{"formula": "K4TlInCl6", "sg": "C2/m", "case": "+1% (010) biaxial strain", "xc": "HSE06", "computed Eg (direct) [eV]": 4.365, "E_strained − E_unstrained [meV/atom]": 0.597, "mean in-plane stress σ∥ (positive = tensile) [GPa]": 0.288}
{"formula": "dolomite-type Mg0.5Cd0.5CO3", "xc": "PBEsol", "cell volume per atom [Å³ per atom]": 10.3, "measured": "volume 10.30 Å³/atom (diffraction)"}
{"formula": "Ti4WC2N3", "sg": "R3m", "xc": "r2SCAN-L", "average DOS within approximately ±0.2 eV of the Fermi level [states/eV per atom]": 0.409}
{"formula": "ordered Hf0.5Ti1.5CN", "sg": "Pmmm", "xc": "PBEsol", "average DOS within approximately ±0.2 eV of the Fermi level [states/eV per atom]": 0.284}